TiSi (space group P63/mmc) / PBE / cell volume per atom: 17 Å^3/atom
Ba3Si6N4O9 (space group P3), +1.5% biaxial strain in the (0001) plane / PBEsol / cell volume per atom: 14 Å^3/atom
AlBN2 (space group Cm) / PBE / cell volume per atom: 9 Å^3/atom
rock-salt TiN (space group Fm-3m), +3% biaxial strain in the (001) plane / GFN1-xTB (tight binding) / cell volume per atom: 9 Å^3/atom; vs lab value: unstrained TiN (Fm-3m): volume = 9.51 Å³/atom (diffraction)
AlCuPt2 (space group P4/mmm) / PBE / cell volume per atom: 14 Å^3/atom
ZrFe2Si2 (space group I4/mmm) / rev-vdW-DF2 / cell volume per atom: 14 Å^3/atom
MoTiZr2S8 (space group P2/m) / rev-vdW-DF2 / cell volume per atom: 20 Å^3/atom
Ga2AlAs3 (space group I-4m2), +3% uniaxial strain along [110] / SevenNet-l3i5+D3(BJ) (machine-learned potential) / cell volume per atom: 23 Å^3/atom